wurtzite aluminum monophosphide(11-20) slab, 15.5 Å thick film by HSE06 hybrid DFT → IP 6.18 eV
Na2HF(110) slab (space group P4/mmm), 9.4 Å thick film by HSE06@PBE → IP 5.21 eV
Sc2Te3 (scandium sesquitelluride) (space group R-3m), nanosheet, number of layers: 3 by DFT (PBE) → IP 5.15 eV
K2PdO2 (space group Immm), (010) surface, 7.9 Å film by DFT-LDA → IP 2.62 eV
TaAs (space group I41md), (100) surface, 3.5 Å film by HSE06 hybrid DFT (remark: doubtful: the step to a band edge, which was taken from another method's bands, may not hold here) → IP 5.09 eV
Ag2BaS2(10-11) slab (space group P-3m1), 13.5 Å thick film by DFT (PBE) → IP 4.79 eV
CdI2-type MgBr2 (space group P-3m1), sheet, 2 layers by PBEsol+D3(BJ) → IP 7.14 eV
W2Se3S, nanosheet by HSEsol (remark: doubtful) → IP 5.53 eV
AuBr (space group P42/ncm), sheet, 2 layers by r²SCAN+D3(BJ) → IP 5.50 eV
Pb2ZrTiO6 (lead zirconate titanate 50/50) (space group Amm2), (010) surface, 16.0 Å thick film by revPBE → IP 5.31 eV
cubic scandium(III) nitride(001) slab, 6.8 Å thick film by r2SCAN meta-GGA → IP 3.63 eV
Al2SeS, Sb substitutional on Se (Sb_{Se}) in a sheet, site fraction 1/9 by HSE06 hybrid DFT → IP 5.63 eV
HfTiO4 (space group C2/m), (001) surface, 13.0 Å film by DFT (PBE) → IP 8.43 eV
WSSe, neutral S vacancy (site 2 of 3) in a sheet, 27-atom cell by PW91 (remark: doubtful) → IP 5.57 eV
HfZrPtS6, neutral Hf-on-Pt antisite in a sheet, 36-atom cell by DFT (PBE) → IP 6.31 eV
BiSb3S3Te3, nanosheet by HSE06@PBE (remark: doubtful) → IP 5.62 eV
Ge2SSe (space group P21/m), sheet, 3 layers by rev-vdW-DF2 → IP 4.88 eV; vs expt.: Ge2SSe (alloy, Pnma): ionisation energy 5.6 eV (XPS)
CsI, (001) film, about 8 Å thick by DFT-LDA → IP 5.61 eV
LiGaSe2 (space group R3m), (11-20) surface, 6.1 Å film by optB88-vdW → IP 5.85 eV
Hf2ZrS4Se2 (space group C2/m), sheet, 2 layers by DFT-LDA → IP 6.15 eV
2H-stannic sulfide, nanosheet, number of layers: 3 by PBE+D3 → IP 6.67 eV; vs expt.: SnS2 (P-3m1): ionisation energy 6.54 eV
BiSb3Te6 (space group Cm), nanosheet, 1-layer by PBE+D3 → IP 4.96 eV
NaCsF2(11-20) slab (space group R-3m), 9.5 Å thick film by vdW-DF-cx → IP 5.46 eV
Al2GaPAs2(010) slab (space group Imm2), 18.0 Å thick film by PBE+D3(BJ) → IP 5.32 eV